First-principles data

We ran PBE on Mg2ZrTiO6 (P4/mmm) and found that its mean atomic volume is 12.7 A^3/atom.
We ran r2SCAN on In2NP (P3m1, No. 156) (-0.8% biaxial strain in the (10-10) plane) and found that its electronic DOS in a window of about ±0.2 eV centered on the Fermi energy is 0.090 states/eV per atom, its energy difference ΔE with respect to the unstrained lattice is 1.306 meV per atom and its mean biaxial stress (tension positive) is -1.242 GPa.
Experimentally, unstrained TiAg (P4/mmm) has a volume of 17.17 Å³/atom (diffraction). When B11 TiAg (P4/nmm, No. 129) (+1.5% biaxial strain in the (001) plane) is calculated with PW91, the mean atomic volume is 17.6 A^3/atom.
When Cd2SnGeO6 (R3, No. 146) is calculated with HSE06@PBE, the calculated direct gap Eg,dir is 2.667 eV.
When ordered Sn0.25Si0.75 (P-4m2, No. 115) (on the lattice of GeSi3) is calculated with GFN1-xTB (tight binding), the C11 is 155.6 GPa, the C12 is 80.11 GPa, the C13 is 99.52 GPa, the C33 is 140.8 GPa and the C44 is -25.88 GPa.
When InGaNAs (R3m, No. 160) (at 8 GPa) is calculated with PBE, the mean atomic volume is 18.1 A^3/atom.
We ran MACE-MPA-0 (machine-learned potential) on TiW3Al2C2 (P-6m2, No. 187) and found that its mean atomic volume is 13.4 A^3/atom.
We ran LDA on WNi (R-3m, No. 166) and found that its heat of formation is 0.25 eV per atom.
When Zn3In2Si3N8 (Pm, No. 6) is calculated with LDA (remark: doubtful: it includes the strain energy of another functional's geometry), the heat of formation is -0.70 eV per atom.
We ran PBEsol on CoPt2Ni3Si6 (P4mm, No. 99) and found that its electronic DOS in a window of about ±0.4 eV centered on the Fermi energy is 0.297 states/eV per atom.
When a two-dimensional crystal of BiSbS3 is calculated with SCAN, the calculated direct gap Eg,dir is 1.088 eV.
We ran B3LYP on Cr2OSI2 (Pmm2) (at 1 GPa) and found that its calculated E_gap is 1.90 eV.
When ordered Ga0.75Al0.25N (Cm, No. 8) is calculated with MACE-MPA-0 (machine-learned potential), the heat of formation is -0.77 eV per atom.
Measurements on unstrained TiO2 (P42/mnm) find a volume of 10.39 Å³/atom (300 K, diffraction). When TiO2(B) (+1.5% biaxial strain in the (001) plane) is calculated with GFN1-xTB (tight binding), the mean atomic volume is 10.8 A^3/atom.
When InB5P2Sb4 (P3m1, No. 156) (on the lattice of InB5As2Sb4) is calculated with r2SCAN, the average nearest-neighbor distance is 2.199 angstrom and the average first-shell bond length around the P site is 2.137 angstrom.
We ran r2SCAN0 on Hf2TiO6 (Immm, No. 71) (at 4 GPa) and found that its calculated direct gap Eg,dir is 4.359 eV.
We ran MACE-MPA-0 (machine-learned potential) on AgCuAl4 (I422, No. 97) and found that its C44 is 19.70 GPa, its Poisson's ratio from the Hill-averaged bulk and shear moduli is 0.374, its longitudinal wave velocity of the polycrystalline aggregate is 5.188 km/s, its transverse acoustic velocity vT in polycrystalline form is 2.329 km/s and its elastic-constant Debye temperature TD is 307.6 K.
When MgGeO3 (Pbca) at ambient pressure is measured, the optical gap is 5.68 eV (polycrystal, 295 K, diffuse reflectance). We ran PBE0@PBE on ilmenite-type MgGeO3 (at 1.5 GPa) and found that its calculated direct gap Eg,dir is 6.655 eV.
When NbWAl6 (P4/mmm, No. 123) (at 12 GPa) is calculated with PBEsol (remark: without LO-TO splitting), the highest-frequency Γ mode without LO–TO splitting is 416 1/cm.
When ZnMn (Pm-3m, No. 221) is calculated with PET-OMat-S (machine-learned potential), the Hill shear modulus is 30.20 GPa, the aggregate Young's modulus Y (VRH) is 81.07 GPa, the C11 is 86.95 GPa, the C12 is 85.10 GPa, the C44 is 96.23 GPa and the Poisson's ratio from the Hill-averaged bulk and shear moduli is 0.342.
When Mg2CoZnO4 (P4mm, No. 99) is calculated with MACE-MPA-0 (machine-learned potential) (remark: not the ground state), the bulk modulus is 154 GPa.
We ran PBE on a two-dimensional crystal of GeSe (-1.5% biaxial strain in its plane) and found that its calculated direct gap Eg,dir is 0.743 eV.
In experiments on PbSe (Fm-3m), the volume is 28.45 Å³/atom (120 K, diffraction). When PbSe (P6_3/mmc, No. 194) is calculated with rev-vdW-DF2, the mean atomic volume is 29.7 A^3/atom.
When Zr8Mo4CN3 (P-3m1, No. 164) (at 8 GPa) is calculated with PBEsol, the electronic DOS in a window of about ±0.4 eV centered on the Fermi energy is 0.895 states/eV per atom.
When ordered Ca0.5Sr0.5O2 (I422, No. 97) (+1.5% uniaxial strain along [001]) is calculated with CHGNet 0.3.0 (machine-learned potential) (remark: without LO-TO splitting), the highest-frequency Γ mode without LO–TO splitting is 818 1/cm.
We ran PBEsol on auricupride (AuCu3) and found that its electronic DOS in a window of about ±0.2 eV centered on the Fermi energy is 0.293 states/eV per atom and its mean Fermi speed is 8.556 10⁵ m/s.
We ran PBEsol on NaSbTe2 (P4/mmm, No. 123) and found that its total-energy difference E − E_P3m1 is -67.92 meV per atom.
When FeNi2Zn (Pmmm, No. 47) is calculated with optB88-vdW, the electronic DOS in a window of about ±0.2 eV centered on the Fermi energy is 0.679 states/eV per atom, the mean Fermi speed is 3.600 10⁵ m/s, the spin polarisation in the vicinity of the Fermi level is -53.15 % and the largest local spin magnetic moment μ_spin is 2.670 μB.
When Ge5C (P3m1, No. 156) is calculated with MACE-MPA-0 (machine-learned potential), the mean atomic volume is 19.3 A^3/atom.
When RbCaInP2 (P-4m2, No. 115) (-1.2% biaxial strain in the (001) plane) is calculated with HSE06@PBE, the calculated direct gap Eg,dir is 1.737 eV.
We ran r2SCAN on Pb3SnTi2O9 (P4/mmm, No. 123) (remark: doubtful: it includes the strain energy of another functional's geometry) and found that its heat of formation is -2.26 eV per atom.
When 4H-GeC (P6_3mc, No. 186) (-2% biaxial strain in the (0001) plane) is calculated with LDA, the calculated E_gap is 2.25 eV.